DFT results

Task: estimate the DFT-HSE06 result for ordered Ba₀.₇₅Sr₀.₂₅C₂ (space group C2).
Answer: average volume per atom 22.3 Å^3/atom

Task: estimate the DFT-PBEsol result for PdSn₂ (space group Fm3̄m) (-1.5% axial strain in the [001] direction).
Answer: average volume per atom 22.2 Å^3/atom
When unstrained PdSn2 (I41/acd) is measured, the volume is 21.37 Å³/atom (diffraction).

Q: What does DFT-r2SCAN give for Ag2GaAlS4 (space group I-4)?
A: The C13 is 61.05 GPa, the C33 is 81.59 GPa, the C44 is 24.49 GPa, the ν_VRH is 0.366, the polycrystalline longitudinal sound velocity is 4.768 km s⁻¹ and the transverse wave speed c_T in a polycrystalline solid is 2.192 km s⁻¹.

Task: estimate the BEEF-vdW result for Hf₄Nb₄ZnIn (space group Cmmm).
Answer: ΔH_f -0.08 eV per atom

Q: What does PET-OMAD-S (machine-learned potential) give for AlTaGe (space group P4/nmm)?
A: The G_VRH is 41.71 GPa, the VRH-averaged elastic modulus E is 112.8 GPa, the C11 is 142.6 GPa, the C12 is 131.1 GPa, the C13 is 80.90 GPa and the C33 is 295.1 GPa.

Q: What does BEEF-vdW give for HfRhCuSi₂ (space group I4̄m2)?
A: The ΔH_f is -0.63 eV per atom.

Task: estimate the HSE06+D3(BJ) result for TaPt₂S₃Se₃ (space group P3m1) (-2.4% uniaxial deformation along [11̄00], cell otherwise fixed).
Answer: calculated band-gap energy 0.00 eV

Q: What does DFT-r2SCAN give for BaCu₂AlS₄ (space group I4̄2m)?
A: The near-Fermi-level density of states (DOS, window half-width ≈ 0.2 eV) is 0.486 states/eV per atom.